Computed values

tetragonal ordered Ta0.5Nb0.5Al (P4/mmm)
functional: MS1
density of states within about 0.4 eV of the Fermi level: 0.469 states/eV per atom

beta-InSe (P63/mmc)
functional: r2SCAN+rVV10
hole mass (harmonic mean over directions): 0.220 m_e
measured: InSe (gamma-rhombohedral, R3m): hole mass = 0.17 m_e (along c, quoted measured value from earlier work)

Ba4Ir3RhSb4F4 (I-42m)
functional: r²SCAN
volume: 23 Å³ per atom

monoclinic Au2Ag2AsP3O8 (Pm)
functional: optB88-vdW
remark: doubtful: it includes the strain energy of another functional's geometry
energy of mixing from AgAuP2O4 and AgAuAs2O4 in the Pm structure: 21.02 meV/atom

BiAlO3 (Pnma)
functional: BEEF-vdW
remark: doubtful: it includes the strain energy of another functional's geometry
formation energy: -2.1 eV per atom

monoclinic In3Al2Cu3Ni2 (Cm)
functional: PBEsol
volume: 15 Å³ per atom

Ti4FeZn (P4/mmm), neutral Ti vacancy (13-fold site), 24-atom cell
functional: r2SCAN+rVV10
density of states within about 0.4 eV of the Fermi level: 0.930 states/eV per atom

orthorhombic Zn2MgS2Se(100) (Imm2), 3.9 Å slab
functional: r2SCAN+D3(BJ)
electron affinity: 3.1 eV

tetragonal Ni5PdSe8 (I-4m2), neutral Se monovacancy (next to 4 Ni), pure-element reservoirs, 28-atom supercell
functional: PET-OMat-S (machine-learned potential)
formation energy: 1.7 eV

In2Al3P4Sb (R3m), (11-20) surface, 8.2 Å film
functional: HSE06
computed band gap: 1.6 eV

monoclinic AlIn3As2Sb2 (Cm), Sn at the Sb position (site 3 of 4), site fraction 1/8
functional: PET-MAD-S 1.6 (machine-learned potential)
substitution energy: 1.0 eV

orthorhombic Ir2Si(001) (Pnma), 7.6 Å slab
functional: PBEsol
surface energy: 2.3 J/m²

Co4GaSe8 (F-43m), (001) surface, 10.0 Å film
functional: r²SCAN
work function: 5.4 eV

orthorhombic Sn2BaO3(001) (Imma), 15.4 Å slab
functional: r²SCAN
surface energy: 0.3 J/m²

Na2ScSbSe4 (P2/m)
functional: WC
volume: 24 Å³ per atom

Sc2ZrNi4Si4 (Immm), Ga substituting for Si (6-fold site), 1 in 16
functional: PBEsol
density of states within about 0.4 eV of the Fermi level: 0.535 states/eV per atom

HfNbCoSi2 (C2/m), Ge substituting for Si (next to 3 Co, 4 Hf, 1 Nb and 1 Si), 1 in 12
functional: HSE06
substitution energy: 0.8 eV

tetragonal AuCuRb2Cl2Br4(100) (I4/mmm), 3.7 Å slab
functional: r²SCAN
mean distance to the nearest neighbour: 2.558 Å
distance between the film's outermost nuclei: 3.479 Å
shortest distance between two atoms: 2.081 Å

orthorhombic AcLaBa2O4I2 (Amm2)
functional: MACE-MPA-0 (machine-learned potential)
shear modulus (Hill average): 15.63 GPa
Young's modulus (Hill average): 41.02 GPa
highest zone-centre vibration of the computed cell: 504.1 cm⁻¹
energy of mixing from BaAcO2I and BaLaO2I in the I4mm structure: -2.360 meV/atom
Poisson's ratio (Hill average): 0.312
longitudinal speed of sound in a polycrystal: 3.132 km/s

trigonal Zn3Cu2AuHf3 (P31m), Ta at the Hf position, site fraction 1/9
functional: r²SCAN
density of states within about 0.4 eV of the Fermi level: 0.519 states/eV per atom

rhombohedral Cd3MgS2Se2 (R3m), Bi at the Mg position, site fraction 1/4
functional: PBEsol+D3
remark: doubtful: the moment doesn't fit the electron count, so bands are partly filled on this k-mesh
net spin moment of the cell: 0.778 μB
largest spin moment on one atom: 0.414 μB

trigonal Au2NiSb6 (P-31m)
functional: r²SCAN
lattice constant a: 6.863 Å
lattice constant c: 5.464 Å
density: 8.816 g/cm³
mean distance to the nearest neighbour: 2.654 Å
shortest distance between two atoms: 2.616 Å

rhombohedral CdPbSe2 (R3m), Sb at the Se position (3-fold site), site fraction 1/14
functional: r2SCAN+rVV10
net spin moment of the cell: 1 μB
largest spin moment on one atom: 0.319 μB

orthorhombic Rh3Sr2Sb4 (Fmmm)
functional: PBEsol
density of states within about 0.2 eV of the Fermi level: 0.522 states/eV per atom